Simulation summary

With r2SCAN, we obtain for a neutral Al vacancy (VAl) (site 5 of 6) in orthorhombic Al12 Nb1 Ta2 Ti1 in Pmmm, no. 47 (32-atom supercell) a density of states within about 0.4 eV of the Fermi level of 0.349 states/eV per atom.

With PBEsol, we obtain for a neutral Hf vacancy (6-fold site) in Hf3Ge2 in P4/mbm (30-atom cell) a density of states within about 0.4 eV of the Fermi level of 0.644 states/eV per atom.

Calculations on a neutral Hf vacancy (VHf) in tetragonal ordered Zr0.5Ti0.5HfCN in P4/mmm, no. 123 (32-atom supercell) with PBEsol yield a density of states within about 0.4 eV of the Fermi level of 0.263 states/eV per atom.

Calculations on trigonal ordered Sn0.125Ge0.625Si0.25 in P3m1, no. 156 with BLYP yield a density of states within about 0.4 eV of the Fermi level of 0.100 states/eV per atom.

With r²SCAN+D3(BJ)-ATM+SOC, we obtain for trigonal Mo1 S3 Ta1 Te1 in P3m1, no. 156 (remark: doubtful) a density of states within about 0.4 eV of the Fermi level of 0.357 states/eV per atom.

Experimentally, LaFeO3 (orthorhombic perovskite, Pnma) has an ordered moment of 4.6 μB (for Fe). Calculations on rhombohedral LaFeO3 with PBE yield a density of states within about 0.4 eV of the Fermi level of 0.531 states/eV per atom, a spin polarisation near the Fermi level of -56.17 % and a largest spin moment on one atom of 2.691 μB.

With r²SCAN+SOC, we obtain for Ga substituting for Si (site 1 of 2) in Sr3LaSi8 in R32 (1 in 16) a density of states within about 0.4 eV of the Fermi level of 0.263 states/eV per atom.

Calculations on NbMoSe4 in Pmmn with r2SCAN (remark: doubtful) yield a density of states within about 0.4 eV of the Fermi level of 0.468 states/eV per atom.

With r2SCAN, we obtain for rhombohedral Bi2 Fe1 O6 Ru1 in R3, no. 146 (remark: not the ground state) a density of states within about 0.4 eV of the Fermi level of 0.347 states/eV per atom, a spin polarisation near the Fermi level of -93.07 % and a largest spin moment on one atom of 3.714 μB.

Calculations on a neutral C vacancy (site 3 of 5) in HfTa3WC5 in Cm (30-atom cell) with rev-vdW-DF2 yield a density of states within about 0.4 eV of the Fermi level of 0.322 states/eV per atom.

With LDA, we obtain for Zr2TaNb2N5 in Imm2 a density of states within about 0.4 eV of the Fermi level of 0.387 states/eV per atom.

Calculations on monoclinic C5 Mo1 Nb1 Si3 in Cm, no. 8 with r²SCAN+rVV10 yield a density of states within about 0.4 eV of the Fermi level of 0.461 states/eV per atom and an energy of mixing from Nb2Si3C5 and Mo2Si3C5 in the Imm2 structure of 4.243 meV/atom.

With PBEsol, we obtain for a neutral Si vacancy (VSi) (site 3 of 4) in monoclinic ordered Sn0.5Si2Ge1.5C in Cm, no. 8 (30-atom supercell) a density of states within about 0.4 eV of the Fermi level of 0.208 states/eV per atom.

Calculations on LaCu2In in Fm-3m with PBE yield a density of states within about 0.4 eV of the Fermi level of 0.402 states/eV per atom.

Calculations on C substituting for N (site 1 of 3) in Hf2Ti3N5 in C2/m (1 in 15) with AM05 yield a density of states within about 0.4 eV of the Fermi level of 0.371 states/eV per atom.

Calculations on monoclinic C3 Ge1 Si2 in Cm, no. 8 with PBEsol yield a density of states within about 0.4 eV of the Fermi level of 0.204 states/eV per atom.